Simulation summary

## MgTiMoO6 in R3
r2SCANh results
static dielectric constant: 25.3

## SrCN₂ in I4/mcm, tetragonal
r2SCANh results
static dielectric constant: 10.2

## Ca2ScNbO6 in P21/c
DFT-r2SCAN results
static dielectric constant: 36.1

## Bi₂BaO₄ in C2/m, monoclinic
r2SCAN+rVV10 results
static dielectric constant: 19.4

## Cu2ZnTiTe4 in I-42m
HSE06+D3 results
static dielectric constant: 13.3

## ZrSi₂O₆ in C2/c, monoclinic
DFT-r2SCAN results
static dielectric constant: 7.4

## HfGa₂MgN₄ in R3̄m, rhombohedral
DFT-r2SCAN results
static dielectric constant: 26.2

## InSbO₃ in Pnma, orthorhombic
r2SCANh results
static dielectric constant: 19.3

## GaSiSb in P4₁2₁2, tetragonal
r2SCANh results
static dielectric constant: 12.7

## VGaO₄ in Pa3̄, cubic
DFT-r2SCAN results
static dielectric constant: 6.5

## CdLuF₅ in Cc, monoclinic
PBE0 results
static dielectric constant: 10.1

## TaAlSr₂N₄ in I4̄, tetragonal
DFT-HSE06 results
static dielectric constant: 14.2

## Mo₂Na₂O₇ in C2/m, monoclinic
DFT-HSE06 results
static dielectric constant: 6.3
measured: Mo2Na2O7 (Cmce): static permittivity = 12.9 (ceramic, at microwave frequency)

## TiAlGaO₅ in Amm2, orthorhombic
DFT-r2SCAN results
static dielectric constant: 18.4

## rhombohedral BiI₃
r2SCAN+D4 results
static dielectric constant: 12.5
measured: static permittivity = 8.6 (along c)

## rhombohedral TiBaO₃ in R3m, rhombohedral
DFT-r2SCAN results
static dielectric constant: 37.3
measured: static permittivity = 500 (trigonal perovskite, 173 to 203 K, approximate, below 100 MHz)

## Ca₂Mg₂CN₄ in R3̄m, rhombohedral
DFT-HSE06 results
static dielectric constant: 11.1

## NaLiAlBTe4 in I-4
B3LYP results
static dielectric constant: 8.2

## LaNF₂ in Immm, orthorhombic
r2SCANh results
static dielectric constant: 6.5

## Ta₂ZnO₆ in P4₂2₁2, tetragonal
r2SCANh results
static dielectric constant: 67.3
measured: Ta2ZnO6 (Pbcn): static permittivity = 37.6 (ceramic, microwave frequency)

## Ti₅Mn₆Ge₇O₃₀ in P1̄, triclinic
r2SCAN+U, with HSE06's ε∞ results
static dielectric constant: 30.9

## BeZn₂MgO₄ in I4̄2m, tetragonal
DFT-r2SCAN results
static dielectric constant: 7.7

## SmMn2O5 in Pbam
PBEsol+U results
static dielectric constant: 13.8

## AgTeO₃ in P2₁/m, monoclinic
DFT-r2SCAN results
static dielectric constant: 24.7